Calculated properties

HfTiAu2 in P4mm, under biaxial strain of -2.25% in the (001) plane
functional: DFT-LDA
V/N: 16.9 A^3/atom

PbO in Pnma, at 3 GPa
functional: DFT-LDA
V/N: 16.5 A^3/atom
measured: PbO (P4/nmm) at ambient pressure: volume = 19.67 Å³/atom (182 K, diffraction)

MgGeAs2 in I-42d
functional: LAK
V/N: 25.6 A^3/atom

delafossite PdCoO2 in R-3m, -0.75% uniaxial strain along [1-100]
functional: HSE06 hybrid DFT
V/N: 10.1 A^3/atom